DFT results

## Cd8Se5Te3 (Pm), neutral Te-on-Se antisite (site 2 of 5), 32-atom cell
PBE0-1/3+SOC results
theoretical largest eigenvalue gap in the neighborhood of the Fermi level: 2.196 eV
theoretical ε(lowest unoccupied) − ε(highest occupied): 2.196 eV

## PtAgO2 (P2/m)
optB88-vdW results
theoretical largest eigenvalue gap in the neighborhood of the Fermi level: 0.343 eV
theoretical ε(lowest unoccupied) − ε(highest occupied): 0.343 eV

## Ba2BiTaO6 (R-3), La substituting for Ba, 1 in 8
GGA-PBEsol results
theoretical largest eigenvalue gap in the neighborhood of the Fermi level: 1.740 eV
theoretical ε(lowest unoccupied) − ε(highest occupied): 0.147 eV
lab value: Ba2BiTaO6 (R-3): band gap = 3.2 eV (film, 40 nm, optical absorption)

## ordered Ga0.8Al0.2Sb (Cm)
PBE0 results
theoretical largest eigenvalue gap in the neighborhood of the Fermi level: 1.667 eV
theoretical ε(lowest unoccupied) − ε(highest occupied): 1.667 eV
lab value: Ga0.8Al0.2Sb (alloy, F-43m): band gap = 0.94 eV (300 K, cast ingot, p-type 8.6e17 to 2.8e18 cm-3, optical)

## Ba2Ca2SbBiS (I4mm), point defect Se_{S}, 1 in 5
HSE results
theoretical largest eigenvalue gap in the neighborhood of the Fermi level: 1.060 eV
theoretical ε(lowest unoccupied) − ε(highest occupied): 1.060 eV

## ordered In0.25Ga0.75S (R3m), point defect Vac_{S}^{×} (site 2 of 4), 32-atom cell
HISS results
theoretical largest eigenvalue gap in the neighborhood of the Fermi level: 1.481 eV
theoretical ε(lowest unoccupied) − ε(highest occupied): 1.481 eV

## In2Ga4P3As3 (P1), point defect Mg_{In} (next to 2 As and 2 P), 1 in 4
AM05 results
theoretical largest eigenvalue gap in the neighborhood of the Fermi level: 0.201 eV
theoretical ε(lowest unoccupied) − ε(highest occupied): 0.000 eV

## A-type yttrium(III) oxide (P-3m1), point defect Ti_{Y}, 1 in 18
HSE results
theoretical largest eigenvalue gap in the neighborhood of the Fermi level: 3.285 eV
theoretical ε(lowest unoccupied) − ε(highest occupied): 1.655 eV
net μ_spin per cell: 1 μB
highest spin moment of any atom: 0.890 μB
lab value: undoped Y2O3 (Ia-3): optical gap = 5.61 eV (polycrystal, Tauc analysis of the UV absorption edge)

## HgIn2Se2Te2 (C2)
PBEsol+D3 results
theoretical largest eigenvalue gap in the neighborhood of the Fermi level: 0.547 eV
theoretical ε(lowest unoccupied) − ε(highest occupied): 0.547 eV

## Na3InP2O8 (C2/m), point defect N_{O} (site 3 of 3), 1 in 24
HISS results
theoretical largest eigenvalue gap in the neighborhood of the Fermi level: 3.961 eV
theoretical ε(lowest unoccupied) − ε(highest occupied): 3.961 eV
net μ_spin per cell: 1 μB
highest spin moment of any atom: 0.591 μB

## calcium titanium oxide (Imma), point defect As_{O} (4-fold site), 1 in 24
HSE results
theoretical largest eigenvalue gap in the neighborhood of the Fermi level: 1.484 eV
theoretical ε(lowest unoccupied) − ε(highest occupied): 1.484 eV
net μ_spin per cell: 1 μB
highest spin moment of any atom: 0.386 μB
lab value: undoped CaTiO3 (perovskite, Pnma): band gap = 3.5 eV (approximate)

## Cu4In3AlSe8 (P1)
HSE results
theoretical largest eigenvalue gap in the neighborhood of the Fermi level: 1.130 eV
theoretical ε(lowest unoccupied) − ε(highest occupied): 1.130 eV
lab value: CuIn0.75Al0.25Se2 (alloy, I-42d): band gap = 1.2 eV (film, optical transmission)

## FrAg2CuSe2 (C2/m), Ca substituting for Ag, 1 in 8
HSE results
theoretical largest eigenvalue gap in the neighborhood of the Fermi level: 1.861 eV
net μ_spin per cell: 1 μB
highest spin moment of any atom: 0.082 μB

## MgTa2O6 (P42/mnm), Pt substituting for Mg, 1 in 4
HSE results
theoretical largest eigenvalue gap in the neighborhood of the Fermi level: 2.183 eV
theoretical ε(lowest unoccupied) − ε(highest occupied): 2.183 eV
lab value: MgTa2O6 (P42/mnm): optical gap = 4.28 eV (at an unstated temperature, from the absorption edge in transmission, on a single crystal)

## BGO (I-43d), point defect Si_{Bi}, 1 in 8
HSE results
theoretical largest eigenvalue gap in the neighborhood of the Fermi level: 2.903 eV
theoretical ε(lowest unoccupied) − ε(highest occupied): 2.903 eV
net μ_spin per cell: 1 μB
highest spin moment of any atom: 0.160 μB
lab value: undoped Bi4Ge3O12 (eulytite, I-43d): band gap = 4.1 eV (298 K, approximate)

## Sr2MnGe2OS6 (P-421m), Sb substituting for Ge, 1 in 8
DD-r²SCANH results
remark: not the ground state; doubtful
theoretical largest eigenvalue gap in the neighborhood of the Fermi level: 1.999 eV
lab value: undoped Sr2MnGe2OS6 (P-421m): band gap = 3.2 eV (powder, diffuse reflectance)

## ordered MgIn0.5Al1.5O4 (C2/m)
GGA-PBEsol results
theoretical largest eigenvalue gap in the neighborhood of the Fermi level: 3.483 eV
theoretical ε(lowest unoccupied) − ε(highest occupied): 3.483 eV

## fergusonite lanthanum niobate, point defect Sc_{La}, 12.5% Sc
GGA-PBEsol results
theoretical largest eigenvalue gap in the neighborhood of the Fermi level: 3.529 eV
theoretical ε(lowest unoccupied) − ε(highest occupied): 3.529 eV
lab value: LaNbO4 (C2/c): optical gap = 4.35 eV (from a fit that allows for excitons, at an unstated temperature, by diffuse reflectance, on a powder)

## LiScRhSb (F-43m), point defect Pd_{Rh}, 1 in 8
HSE results
theoretical largest eigenvalue gap in the neighborhood of the Fermi level: 1.028 eV
theoretical ε(lowest unoccupied) − ε(highest occupied): 0.000 eV

## HfTi2Pt4Sb4 (I-42m), point defect Nb_{Ti}, 1 in 8
GGA-PBEsol results
remark: doubtful
theoretical largest eigenvalue gap in the neighborhood of the Fermi level: 0.782 eV

## RbAuI4O12 (C2), neutral O interstitial, 36-atom cell
r²SCAN results
theoretical largest eigenvalue gap in the neighborhood of the Fermi level: 1.630 eV
theoretical ε(lowest unoccupied) − ε(highest occupied): 1.630 eV
lab value: undoped RbAuI4O12 (C2): band gap = 2.5 eV

## zircon (ZrSiO4), point defect C_{O}, 1 in 24
TM results
theoretical largest eigenvalue gap in the neighborhood of the Fermi level: 1.482 eV
theoretical ε(lowest unoccupied) − ε(highest occupied): 1.482 eV
lab value: undoped ZrSiO4 (body-centred tetragonal, I41/amd): band gap = 6.5 eV (approximate experimental value)

## Ga4PAs3 (Pm), neutral As-on-P antisite (site 2 of 2), 32-atom cell
BLYP results
theoretical largest eigenvalue gap in the neighborhood of the Fermi level: 0.762 eV
theoretical ε(lowest unoccupied) − ε(highest occupied): 0.762 eV
lab value: Ga4PAs3 (alloy, F-43m): band gap = 1.72 eV (film, photoluminescence)

## 2H-YCuO2, point defect Pb_{Cu}, 1 in 8
HSE results
remark: doubtful: a hybrid seldom loses a moment, so this one has probably kept a false state from its start
theoretical largest eigenvalue gap in the neighborhood of the Fermi level: 1.832 eV
theoretical ε(lowest unoccupied) − ε(highest occupied): 0.000 eV
net μ_spin per cell: 0.000 μB
highest spin moment of any atom: 0.000 μB
lab value: undoped YCuO2 (phase not stated): optical gap = 3.5 eV